Computed values

formula, space group, functional, remark, result, measured
(001) MoTbO4Cl surface, C2/m, r2SCAN, 4f levels left out, ionization potential 8.6 eV, -
Ruddlesden–Popper Sr3Ti2O7, I4/mmm, r2SCANh, -, energy of formation -3.4 eV per atom, -
triclinic Mg2B2O5, -, HSE06, -, lattice thermal conductivity in its best direction at 300 K by the Boltzmann equation in HSE06 11.13 W/(m K), -
V5C2, C2/c, "Meep, on r2SCAN", -, wire-grid extinction ratio at 193 nm 22.6 dB; wire-grid transmittance at 193 nm 34 %, -
BaGe, Cmcm, r2SCAN, -, density 5.27 g/cm³; energy above competing phases -30 meV/atom; cohesive energy 3.67 eV/atom; states at Fermi level 0.23 per eV per atom, -
AsPO5, P2_12_12_1, Boltzmann equation in r2SCAN, -, "share of the lattice thermal conductivity that is tunnelling between modes at 300 K by the Boltzmann equation in r2SCAN 3.44 %; ratio of the best direction's lattice thermal conductivity to the worst's at 300 K by the Boltzmann equation in r2SCAN 2.93; lattice thermal conductivity in its worst direction at 300 K by the Boltzmann equation in r2SCAN 5.48 W/(m K); mean width of the phonons, as a share of their frequency, at 300 K by the Boltzmann equation in r2SCAN 0.96 %; mean lattice thermal conductivity in r2SCAN at 300 K 9.71 W/(m K)", -
TaLaO4, Pbcm, r2SCAN, -, electronic permittivity by r2SCAN 4.71, "TaLaO4 (monoclinic P21/c): electronic permittivity 4.63 (ceramic, 300 K, infrared reflectivity fit)"
delta′-NbN, P63/mmc, G0W0@r2SCAN, -, lifetime of electrons at 2 eV by G0W0 13.0 fs; inelastic mean free path of electrons at 2 eV by G0W0 5.7 nm; inelastic mean free path of electrons at 5 eV by G0W0 0.8 nm; lifetime of holes at 2 eV by G0W0 4.5 fs; inelastic mean free path of holes at 2 eV by G0W0 2.6 nm, -
(001) CuY3O surface, Cmcm, r2SCAN, -, surface energy 1.1 J/m², -
Al3Zn3Ti2, Pmmm, isotropic Eliashberg theory in r2SCAN, -, superconducting temperature by isotropic Eliashberg theory 0.0 K, -
Ca2Ga2SiO8H2, I-42m, r2SCAN+rVV10, -, shear modulus 44 GPa; Young's modulus 114 GPa, -
Cu2CdSiS4, Pmn21, DD-RSH-CAM with spin-orbit coupling, -, calculated band gap 3.0 eV, "optical gap 2.52 eV (at an unstated temperature, by diffuse reflectance spectroscopy)"